Task: estimate the MACE-MPA-0 (machine-learned potential) result for Al6AgAuHf4 (C2/m, monoclinic) (+2% biaxial strain in the (001) plane).
Answer: mean atomic volume 18.1 A^3/atom

Task: estimate the PBE result for NbLaO4 (I4_1/a, tetragonal).
Answer: mean atomic volume 14.4 A^3/atom
Experiment gives NbLaO4 (C2/c) a volume of 13.85 Å³/atom (diffraction).

Task: estimate the SevenNet-l3i5 (machine-learned potential) result for InAs (+0.75% biaxial strain in the (110) plane).
Answer: mean atomic volume 29.9 A^3/atom
Experimentally, unstrained InAs (F-43m) has a volume of 27.79 Å³/atom (diffraction).

Q: What does PBEsol give for Mo3SiC4 (P-43m, cubic)?
A: The mean atomic volume is 12.0 A^3/atom.

Q: What does PBE give for NiCo2Ir (Pmm2, orthorhombic)?
A: The mean atomic volume is 12.0 A^3/atom.

Q: What does revTPSS give for AlB2-type WB2?
A: The mean atomic volume is 8.7 A^3/atom.
As measured, it has a volume of 8.03 Å³/atom (diffraction).

Q: What does PET-OMat-S (machine-learned potential) give for ordered SnS0.5Se0.5 (R-3m, rhombohedral)?
A: The mean atomic volume is 26.4 A^3/atom.

Task: estimate the PBEsol result for ordered Al0.5Ga0.5Sb (P4/mmm, tetragonal).
Answer: mean atomic volume 23.1 A^3/atom

Task: estimate the SevenNet-0 (machine-learned potential) result for Pb4Nb2O9 (P-3m1).
Answer: mean atomic volume 16.6 A^3/atom

Q: What does LDA give for CdPb3Te4 (P4/mmm, tetragonal)?
A: The mean atomic volume is 30.7 A^3/atom.

Task: estimate the MACE-MPA-0 (machine-learned potential) result for WTiTaC3 (Imm2, orthorhombic).
Answer: mean atomic volume 10.6 A^3/atom

Task: estimate the MACE-MPA-0 (machine-learned potential) result for NbO2 (Pbca, orthorhombic) (+1% biaxial strain in the (001) plane).
Answer: mean atomic volume 11.4 A^3/atom
Experiment gives unstrained NbO2 (I41/a) a volume of 11.68 Å³/atom (diffraction).